First-principles data

Ni3PdAg (C2/c, #15) / r2SCAN+rVV10 / density of electronic states g(E) within roughly 0.4 eV on either side of the Fermi level: 0.910 states/eV per atom / spin polarisation in the vicinity of the Fermi level: -67.85 % / maximum spin magnetic moment on a single atom: 0.842 Bohr magnetons
indium(III) arsenide (InAs) (I4/m, #87) / MACE-MPA-0 (machine-learned potential) / cell volume per atom: 24.2 Å³ per atom; vs experiment: InAs (F-43m): volume = 27.79 Å³/atom (diffraction)
ZnCuO2 (P4/mmm, #123) / rVV10 / cell volume per atom: 10.0 Å³ per atom
Zn2HgSe2Te (Cm, #8), +1.5% shear, axes [100] and [010] / SOGGA / E_strain: 0.328 meV per atom / σ_shear: 0.290 GPa
Ba2ScAuO6 (Fm-3m, #225) / Hartree-Fock / cell volume per atom: 13.9 Å³ per atom
ordered SrTe0.25Se0.75 (R-3m, #166), lattice fixed to that of Ba4TeSe3 / RS-DDH / computed direct band gap: 3.122 eV
Y2In2GaN5 (R-3m, #166), -2.25% equibiaxial strain in (10-10), other strain components zero / DFT (PBEsol) / E_strain: 17.63 meV per atom / average in-plane normal stress (+ tensile, − compressive): -10.54 GPa
B33 NiTi (Cmcm), -1.5% biaxial strain in the (001) plane / MACE-MPA-0 (machine-learned potential) / cell volume per atom: 13.6 Å³ per atom; vs experiment: unstrained NiTi (P21/m): volume = 13.73 Å³/atom (diffraction)
CaZn3Se3Te (R3m) / r2SCAN+D3(BJ)-ATM / hole effective mass mh* harmonically averaged over directions: 0.318 m_0
Co2Cu5Ni (P2/m, #10) / r2SCAN meta-GGA / K0: 180 GPa
V3Cr5 (P4/mmm, #123) / HSE06 hybrid DFT / heat of formation: 0.53 eV atom⁻¹
RbLaSnBr6 (P312, #149), (11-20) biaxial strain, ε = -1% / r2SCAN meta-GGA / unit-cell edge length a: 7.705 angstrom / c-axis lattice parameter: 7.181 angstrom / mass per unit volume: 3.660 g/cc / average nearest-neighbor distance: 3.010 angstrom / distance from tin to the closest atom in its first coordination shell: 2.967 angstrom / d_max from Sn to its first coordination shell: 2.994 angstrom
SiN2 (Pa-3) / M05 / computed electronic band gap: 7.28 eV
V8Au (I4/mmm, #139), (001) biaxial strain, ε = +2% / HSE06 hybrid DFT / density of electronic states g(E) within roughly 0.2 eV on either side of the Fermi level: 0.695 states/eV per atom / E_strain: 9.251 meV per atom / average in-plane normal stress (+ tensile, − compressive): 5.551 GPa
CoAsO4 (C2/m, #12), (100) biaxial strain, ε = -2.4% / MGGAC / computed electronic band gap: 2.80 eV
Y3Ag4InO8 (R-3m) / HSE06 hybrid DFT / computed direct band gap: 3.231 eV
Ga5N2As3 (R3m) / PET-MAD-S 1.6 (machine-learned potential) (remark: without LO-TO splitting) / top zone-centre optical mode: 630 cm-1
Ra2ZrSnO6 (Fm-3m), +2% biaxial strain in the (001) plane, other dimensions held / MN15-L / computed direct band gap: 4.588 eV
RbTlHfF6 (P312, #149), lattice fixed to that of CsTlHfF6 / HSE06+BSE / binding energy of the first direct exciton: 1.895 eV / optical gap (lowest bright exciton): 4.534 eV / refractive index at 589 nm including excitonic effects: 1.620
CsRb3TeHI (Imm2, #44), +1.5% shear, axes [100] and [010] / r2SCAN meta-GGA / E_strain: 0.180 meV per atom / σ_shear: 0.089 GPa
Cs2Pb2I3Cl2Br (Amm2, #38) / DFT (PBEsol) / heat of formation: -1.35 eV atom⁻¹
Ti4PtCu (P4/mmm, #123), lattice fixed to that of Ti4PtAg / DFT (PBEsol) (remark: without LO-TO splitting) / top zone-centre optical mode: 288 cm-1
Cd2Hg2ZnSe5 (Cm, #8), (001) biaxial strain, ε = +1.5% / HSE06 hybrid DFT / computed electronic band gap: 0.82 eV
tungsten dinitride (WN2) (Fd-3m, #227) / r2SCAN meta-GGA / lowest optical-branch frequency at the BZ center (negative for an imaginary mode): 69.01 cm-1